Simulation summary

rSCAN run on Cs2 F1 I1 (P4/mbm, no. 127) finished: mean atomic volume = 41.5 Å³ per atom
vdW-DF2 run on 4H-copper finished: mean atomic volume = 13.0 Å³ per atom; vs experiment: Cu (Fm-3m): volume = 11.60 Å³/atom (diffraction)
GGA-PBEsol run on Co3 Fe2 Ni3 (P-4m2, no. 115) finished: mean atomic volume = 10.7 Å³ per atom
SevenNet-0 (machine-learned potential) run on In6 N8 Sn1 Zn1 (P3m1, no. 156) finished: mean atomic volume = 15.6 Å³ per atom
optB86b-vdW run on MgZn3SSe2Te (Pm) finished: mean atomic volume = 24.5 Å³ per atom
PBE+D3(BJ) run on Re1 S4 Te4 W3 (Pm, no. 6) finished: mean atomic volume = 21.3 Å³ per atom
GGA-PBEsol run on As1 In3 P2 (I-4m2, no. 119), (100) biaxial strain, ε = +1.6% finished: mean atomic volume = 26.8 Å³ per atom
r²SCAN run on Ge1 Mo1 Si7 W3 (Amm2, no. 38), (010) biaxial strain, ε = +3% finished: mean atomic volume = 14.2 Å³ per atom
BLYP+D3 run on Al1 Cu2 In1 S4 (I-4, no. 82) finished: mean atomic volume = 20.3 Å³ per atom
GGA-PBEsol run on Al3 Ga2 In1 N6 (P3m1, no. 156), (11-20) biaxial strain, ε = -2.4% finished: mean atomic volume = 11.2 Å³ per atom
PET-MAD-S 1.6 (machine-learned potential) run on 21R-silicon carbide (R3m, no. 160), (0001) biaxial strain, ε = +1.6% finished: mean atomic volume = 10.7 Å³ per atom; vs experiment: unstrained SiC (P3m1): volume = 10.34 Å³/atom (diffraction)
GGA-PBEsol run on Co1 Ir1 Mo2 (P3m1, no. 156) finished: mean atomic volume = 13.9 Å³ per atom
rev-vdW-DF2 run on Hf1 Pd1 Se4 (P2/m, no. 10) finished: mean atomic volume = 23.4 Å³ per atom
r2SCAN+rVV10 run on N11 Na3 V6 (P4bm, no. 100), under 5 GPa pressure finished: mean atomic volume = 12.7 Å³ per atom
MACE-MPA-0 (machine-learned potential) run on FeSb2 (Pnnm) finished: mean atomic volume = 20.2 Å³ per atom; vs experiment: volume = 20.32 Å³/atom (diffraction)
GGA-PBE run on Co2 Pt1 Si6 (Immm, no. 71) finished: mean atomic volume = 13.9 Å³ per atom
DFT-LDA run on MoNb7N8 (P2/m) finished: mean atomic volume = 10.3 Å³ per atom
GGA-PBEsol run on tungsten mononitride (WN) (P63mc, no. 186), under 8 GPa pressure finished: mean atomic volume = 11.3 Å³ per atom; vs experiment: WN (P-6m2) at ambient pressure: volume = 10.23 Å³/atom (diffraction)
GGA-PBE run on As2 Ga3 Sb1 (Cm, no. 8) finished: mean atomic volume = 25.8 Å³ per atom
GGA-PBE run on pyrite-type magnesium ditelluride finished: mean atomic volume = 29.9 Å³ per atom; vs experiment: volume = 28.89 Å³/atom (diffraction)
MACE-MPA-0 (machine-learned potential) run on N11 Si6 Y3 (P4bm, no. 100) finished: mean atomic volume = 12.1 Å³ per atom
SevenNet-l3i5 (machine-learned potential) run on B1 Be2 F2 Na1 O3 (R32, no. 155) finished: mean atomic volume = 11.0 Å³ per atom; vs experiment: B1 Be2 F2 Na1 O3 (C2): volume = 10.66 Å³/atom (diffraction)
SevenNet-0+D3(BJ) (machine-learned potential) run on Hf2 Li6 O7 (C2/c, no. 15), +1.2% [100] uniaxial strain finished: mean atomic volume = 10.2 Å³ per atom
r²SCAN run on Co8 Nb1 Ta2 Ti1 (R3m, no. 160) (remark: doubtful) finished: mean atomic volume = 12.8 Å³ per atom